We ran PBE on RuB2-type OsB$_2$ and found that its a is 2.888 angstrom, its b-axis lattice constant is 4.702 angstrom, its c-axis length is 4.096 angstrom, its density ρ is 12.65 g/cc, its average nearest-neighbor distance is 1.940 angstrom and its minimum distance between any two atoms is 1.821 angstrom. Experiment gives OsB2 (Pmmn) a = 4.673, b = 2.87, c = 4.079 Å (orthorhombic OsB2 type, single crystal, 100 K, Pmmn setting, single-crystal XRD, on the paper's own axes) and a density of 12.83 g/cm³ (orthorhombic, theoretical density).
When As substituting for Se (6-fold site) in a sheet of Sb$_4$SSe$_2$Te$_3$ (1 of 4 replaced) is calculated with HSE06, the calculated width of the largest electronic gap close to E$_F$ is 0.548 eV and the calculated gap between the highest occupied and lowest unoccupied levels is 0.000 eV.
We ran GLLB-SC on a nanosheet of Ge$_4$S$_2$SeTe [Pm] (number of layers: 2) and found that its calculated minimum vertical band gap is 1.577 eV.
When the In$_2$GaP$_3$(100) surface [I-4m2] (thickness t = 6.1 Å) is calculated with HSE06@PBE, the calculated bandgap is 1.01 eV.